DFT results

CoCuAl (space group Imma) by WC → DOS within ~0.2 eV of E_F 0.574 states/eV per atom, near-E_F spin polarization -27.35 %, maximum local spin moment 0.950 Bohr magnetons
cubic BaTaO₃ (space group Pm-3m, No. 221), -3% (001) biaxial strain by PBEsol → DOS within ~0.2 eV of E_F 0.217 states/eV per atom, elastic strain energy 37.21 meV atom⁻¹, mean in-plane stress (negative in compression) -15.36 GPa
tetragonal La₂CoCuSb₄ (space group P-4m2, No. 115) by WC → DOS within ~0.2 eV of E_F 0.668 states/eV per atom, near-E_F spin polarization -35.16 %, maximum local spin moment 0.871 Bohr magnetons
hexagonal PdFe₅ (space group P-6m2, No. 187), using the PdNi₅ cell parameters by revPBE → DOS within ~0.2 eV of E_F 1.144 states/eV per atom, near-E_F spin polarization -73.18 %, maximum local spin moment 2.687 Bohr magnetons
TiCo2Ni (space group P4/mmm), -0.8% biaxial strain in the (100) plane by LDA → DOS within ~0.2 eV of E_F 1.172 states/eV per atom, Fermi-surface average of v_F 2.172 10⁵ m/s, near-E_F spin polarization -17.77 %, maximum local spin moment 0.637 Bohr magnetons
cubic Si₇C (space group P-43m, No. 215), strained +5.4% in shear between [110] and [001] by TPSS → DOS within ~0.2 eV of E_F 0.061 states/eV per atom
SnGe (space group I-4m2), -1% biaxial strain in the (110) plane by PBEsol → DOS within ~0.2 eV of E_F 0.452 states/eV per atom, Fermi-surface average of v_F 12.35 10⁵ m/s
trigonal GeTa₄C₄Sn (space group P3m1, No. 156) by AM05 → DOS within ~0.2 eV of E_F 0.293 states/eV per atom
rock-salt TiN (space group Fm-3m, No. 225) by WC → DOS within ~0.2 eV of E_F 0.422 states/eV per atom, Fermi-surface average of v_F 7.063 10⁵ m/s
L10 FePd by WC → DOS within ~0.2 eV of E_F 0.630 states/eV per atom, Fermi-surface average of v_F 4.841 10⁵ m/s, near-E_F spin polarization -56.14 %, maximum local spin moment 2.884 Bohr magnetons; vs lab value: ordered moment = 3.01 μB (for Fe, extrapolated from room temperature to 0 K, by neutron diffraction)
B2 TiRu by rSCAN → DOS within ~0.2 eV of E_F 0.243 states/eV per atom
tetragonal BaPbTi₂S₆ (space group P4/mmm, No. 123) by PBE → DOS within ~0.2 eV of E_F 0.265 states/eV per atom